## rhombohedral In5NP4 (R3m), +3% uniaxial strain along [0001]
r²SCAN results
unit cell dimension a: 4.027 Å
c-axis length: 51.26 Å
density ρ: 4.928 g/cc
mean nearest-neighbour distance: 2.447 Å
d_min(In–first shell): 2.191 Å
maximum first-shell bond length around indium: 2.601 Å

## stannite SnCdCu2Te4, +2.25% uniaxial strain along [100], other dimensions held
GGA-PBEsol results
lowest zone-center optical phonon frequency (negative if imaginary): 43.81 cm-1

## rhombohedral RuCo3GeSi3 (R3)
GGA-PBEsol results
lowest zone-center optical phonon frequency (negative if imaginary): 151.2 cm-1

## tetragonal Sn2GeSi (P-4m2)
DFT-LDA results
single-crystal elastic constant C44: 43.11 GPa
Hill-averaged Poisson ratio: 0.257
hardness (Vickers, empirical estimate): 5.167 GPa
polycrystalline longitudinal sound velocity: 4.520 km s⁻¹
polycrystalline shear wave velocity: 2.587 km s⁻¹
θ_D^el: 283.6 K

## rhombohedral AlBN2 (R3m), +0.75% shear strain between [1-100] and [0001]
r²SCAN results
strain energy: 0.192 meV per atom
τ: 0.999 GPa

## Mg2Pb3S3Se2 (R-3m)
TM results
hole effective mass (harmonic mean over directions): 0.256 mₑ

## zircon-type VLuO4 (I4_1/amd), -1% uniaxial strain along [110]
GGA-PBEsol results
remark: without LO-TO splitting
top zone-centre optical mode: 908 cm-1
measured: unstrained VLuO4 (I41/amd): highest zone-centre phonon 899 cm⁻¹ (Raman)

## rhombohedral NbLa2LiO6 (R3)
r²SCAN results
remark: doubtful
conduction-band effective mass: 2.14 mₑ

## orthorhombic GeSi2 (Imma), +1% uniaxial strain along [010]
r²SCAN results
maximum first-shell bond length around germanium: 2.434 Å
avg. transverse strain ε_T: -0.192 %

## Sr4Br3ClI4 (P1)
r2SCAN+rVV10 results
remark: doubtful: the cell and its end members may not have kept one structure
mixing energy relative to SrBrI and SrClI in the C2/m structure: 9.782 meV per atom

## ZnTe (P6422), -2.4% biaxial strain in the (11-20) plane
HSE results
volume: 25.4 Å³/atom
measured: unstrained ZnTe (F-43m): volume 28.08 Å³/atom (diffraction)

## ZrS2 (R-3m)
optB88-vdW results
lowest zone-center optical phonon frequency (negative if imaginary): 141.5 cm-1

## ZnSbI (Cmcm)
revM11 results
theoretical E_g: 6.06 eV

## θ-MnN (I4/mmm), +1.6% biaxial strain in the (001) plane
r²SCAN results
magnetic moment: 0.00 μB per atom

## triclinic Sn2Zn2Cu4Se7S (P1)
GGA-PBEsol results
volume: 22.2 Å³/atom

## orthorhombic AlCd2NO2 (Cmc2_1)
r²SCAN results
remark: doubtful
static relative permittivity: 10.0